Measurements on In0.5Ga0.5N (alloy, wurtzite, P63mc) find a band gap of 1.75 eV (film, 295 K, optical absorption). When GaInN2 [No. 31] (uniaxial [010] strain of +1%) is calculated with HSE06@PBE, the calculated Eg^dir is 1.226 eV.

We ran GFN1-xTB (tight binding) on an ultrathin sheet of MoWS4 (+1.5% in-plane biaxial strain) and found that its calculated Eg^dir is 1.553 eV.

Experimentally, unstrained Si3N4 (Fd-3m) has a band gap of 5.05 eV. When β-Si3N4 [P63/m] (-2.25% biaxial strain in the (10-10) plane) is calculated with HSE06@PBE, the calculated Eg^dir is 6.341 eV.

When CdZn3Te4 [Cm] (-0.75% biaxial strain in the (001) plane) is calculated with HSE06@PBE, the calculated Eg^dir is 1.900 eV.